tin monoxide, isolated sheet, uniaxial ΔL/L_0 = +2% along the in-plane direction orthogonal to a shortest lattice vector by WC => E_vac − E_CBM 3.02 eV
FePt3 (C2/m) by PBE (remark: not the ground state) => magnetic moment 0.99 Bohr magnetons per atom; vs measured: Fe0.25Pt0.75 (alloy, Fm-3m): saturation moment per atom = 0.94 μB (4.2 K, magnetization)
CdPbCs2Br6 (Pmm2) by LDA => enthalpy of formation -1.50 eV atom⁻¹
Ti2WHfO8 (Cmm2) by PBEsol => electronic density of states near the Fermi level (within about 0.4 eV) 0.416 states/eV per atom, spin polarization near E_F 28.94 %, highest spin magnetic moment among all atomic sites 0.328 Bohr magnetons
Hf3GeO8 (Pmm2), at 6 GPa by HSE06@PBE => calculated minimum direct band gap 3.833 eV
ordered Sn0.5Ge0.5C3 (P-42m) by GFN1-xTB (tight binding) => elastic Debye temperature θ_D 822.1 K
InGdN2 (R-3m) by r2SCAN => highest spin magnetic moment among all atomic sites 6.753 Bohr magnetons
BHfN2Cl (I-4m2) by LDA => bulk modulus K 159 GPa
ReMoO6 (P4/mmm), +1.6% biaxial strain in the (001) plane by PET-OMat-S (machine-learned potential) => average volume per atom 14.2 Å3/atom
ordered In0.5Al0.5Sn2P (P-6m2) by SevenNet-0 (machine-learned potential) => lowest zone-centre optic mode frequency (negative when imaginary) 28.44 1/cm
ordered Ba0.5Ca0.5NbO3 (P4/mmm), under +1.8% shear between [001] and [110] by r2SCAN => electronic density of states near the Fermi level (within about 0.2 eV) 0.243 states/eV per atom, total energy per atom referenced to zero strain 0.829 meV atom⁻¹, shearing stress 1.112 GPa
ordered Sb2Se0.5Te2.5 (Cm), under 8 GPa pressure by r2SCAN+rVV10 => calculated energy gap 0.00 eV